DFT results

Within GGA-PBE, NaOH (Pna2₁) is found to have a magnetic moment of 0.00 μ_B/atom.
Ba₂Ga₃Si (P6̄m2) was studied in r²SCAN, where its volume equals 27.8 Å3/atom.
Ba₂CuWO₆ (C2/c) was studied in r²SCAN, where its magnetic moment equals 0.00 μ_B/atom.
Within r²SCAN, 2H-GeI₂ is found to have a volume of 37.7 Å3/atom. As measured, GeI2 (P-6m2) has a volume of 32.94 Å³/atom (diffraction).
Within RPBE, Li₄CoO₄ (Cmcm) (compare: mixture) is found to have a RPBE band gap of 0.72 eV.
LiOsN₂ (P6₃/mmc) was studied in r²SCAN, where its E_f equals -0.02 eV atom⁻¹.
Within optB86b-vdW, W₂SeSI₂ (Imm2) is found to have a ρ of 8.62 g/cm³ and a formation energy ΔEcp relative to the most competing phases of 56 meV/atom.
Within GGA-PBE, La₂MgPdO₆ (P2₁/c) is found to have a ρ of 6.60 g/cm³, a formation energy ΔEcp relative to the most competing phases of -45 meV/atom and a cohesive energy (E_coh) of 5.68 eV atom⁻¹.